According to r²SCAN+rVV10, orthorhombic NNbO [Pca2₁, #29] has an atomic volume of 10.4 Å^3/atom. Experiment gives NNbO (P21/c) a volume of 10.65 Å³/atom (diffraction).

At the DFT (PBEsol) level, LaAg4Cd7 [I41/a] shows a formation energy per atom of -0.17 eV per atom.

At the r²SCAN+rVV10 level, orthorhombic Be₂GaLiSe₄ [Pmn2₁, #31] shows a lattice thermal conductivity along the most conductive direction at 300 K (BTE, r2SCAN) of 15.82 W m-1 K-1.

At the Meep, on r²SCAN+rVV10 level, SnWS2 [P63/mmc] shows a contrast of the reticle's dense line/space pattern of 94.4 % and a mask-induced best-focus difference between two pitches of 6.8 nm.

At the DFT (r2SCAN) level, CsNa2As4 [P4/mmm] shows an atomic volume of 24.9 Å^3/atom.

At the r²SCAN+rVV10 level, rhombohedral MgO₃Pd [R3c, #161] shows a magnetic moment of 0.00 μB/atom.

At the r²SCAN with independent particles and G0W0's gap, at long wavelengths level, BaMg2P2 [P-3m1] shows an IPA birefringence Δn(0) in the static limit of 0.051 and a zero-frequency IPA refractive index n(0) of 2.59.

According to r²SCAN+rVV10, monoclinic S₈SrTiTl₅V (101) [P2₁, #4] has a γ_surf of 0.27 J m-2.